HfNi2Si2 (No. 139) (at 20 GPa) was studied in r2SCAN, where its cell volume per atom equals 12.2 Å^3/atom.
Within LDA, AuPd2In (P4/mmm) is found to have a cell volume per atom of 15.7 Å^3/atom.
Ca2LaTaO6 (R-3) (at 20 GPa) was studied in r2SCAN, where its cell volume per atom equals 12.8 Å^3/atom.
Within PBEsol, CoCuPt8 (No. 65) is found to have a cell volume per atom of 14.3 Å^3/atom.
RhCu (No. 221) was studied in r2SCAN, where its cell volume per atom equals 12.8 Å^3/atom.
W3VC2Si2 (No. 156) was studied in PET-OMat-S (machine-learned potential), where its cell volume per atom equals 12.6 Å^3/atom.
GeSi8C (No. 160) was studied in HSE12, where its cell volume per atom equals 18.3 Å^3/atom.
ZnPSe2S (No. 2) was studied in r²SCAN+rVV10, where its cell volume per atom equals 21.8 Å^3/atom.
NbNiSi (No. 129) was studied in MACE-MPA-0 (machine-learned potential), where its cell volume per atom equals 13.8 Å^3/atom.
Within PBEsol+D3(BJ), ordered Ga0.75Al0.25P0.25As0.75 (No. 38) (-0.75% biaxial strain in the (001) plane) is found to have a cell volume per atom of 21.6 Å^3/atom.
CaZn7O8 (No. 156) (+1.5% biaxial strain in the (10-10) plane) was studied in r2SCAN, where its cell volume per atom equals 12.5 Å^3/atom.
Within AM05, Rb2NaZrOF5 (No. 107) is found to have a cell volume per atom of 17.2 Å^3/atom.
Within r²SCAN+SOC, LaMoN3 (No. 26) (+1.6% uniaxial strain along [010]) is found to have a cell volume per atom of 13.6 Å^3/atom.
Within PET-OMat-S (machine-learned potential), AgAl7 (No. 12) is found to have a cell volume per atom of 16.7 Å^3/atom.
Within MS1, CaH4O2BrCl (No. 44) is found to have a cell volume per atom of 18.3 Å^3/atom.
ordered PbS0.75Te0.25 (No. 65) was studied in r2SCAN, where its cell volume per atom equals 28.7 Å^3/atom.
Within PBEsol, Ag2MnSbS4 (I-42m) is found to have a cell volume per atom of 22.7 Å^3/atom.
La4Ni2Zn2BC (No. 139) was studied in TM, where its cell volume per atom equals 21.2 Å^3/atom.
Within SCAN+rVV10, ordered InSb0.25As0.75 (No. 221) is found to have a cell volume per atom of 24.0 Å^3/atom.
Within r2SCAN, Cu3Au2Sn (No. 12) is found to have a cell volume per atom of 15.6 Å^3/atom.
InAl5As6 (No. 156) was studied in PBEsol, where its cell volume per atom equals 23.7 Å^3/atom.
ScNbO4 (No. 14) was studied in SevenNet-0 (machine-learned potential), where its cell volume per atom equals 12.3 Å^3/atom.
Within HSE06, TiIrGe (P-6m2) (+0.75% uniaxial strain along [0001]) is found to have a cell volume per atom of 14.9 Å^3/atom.
In3AlP2As2 (Amm2) (+0.5% uniaxial strain along [001]) was studied in PET-OMAD-S (machine-learned potential), where its cell volume per atom equals 25.4 Å^3/atom.
SrRu2S4O2 (No. 5) (-2% biaxial strain in the (001) plane) was studied in r²SCAN+SOC, where its cell volume per atom equals 18.6 Å^3/atom.
Within MACE-MPA-0 (machine-learned potential), YScGa2N4 (No. 12) is found to have a cell volume per atom of 12.0 Å^3/atom.
Si6GeC5 (No. 157) was studied in HSE06, where its cell volume per atom equals 11.7 Å^3/atom.
AlB2-type CaSi2 was studied in LDA, where its cell volume per atom equals 19.3 Å^3/atom. In the lab, CaSi2 (P-3m1) shows a volume of 22.25 Å³/atom (diffraction).
Co3Ga2Ge2 (Immm) was studied in HSE06, where its cell volume per atom equals 12.7 Å^3/atom.
Ga4AlN4As (No. 44) was studied in PBEsol, where its cell volume per atom equals 13.0 Å^3/atom.
Pt2Al3 (No. 164) was studied in LDA, where its cell volume per atom equals 15.6 Å^3/atom.
CaNiGeH (P4/nmm) was studied in BEEF-vdW, where its cell volume per atom equals 16.0 Å^3/atom. In experiments on it, the volume is 15.56 Å³/atom (diffraction).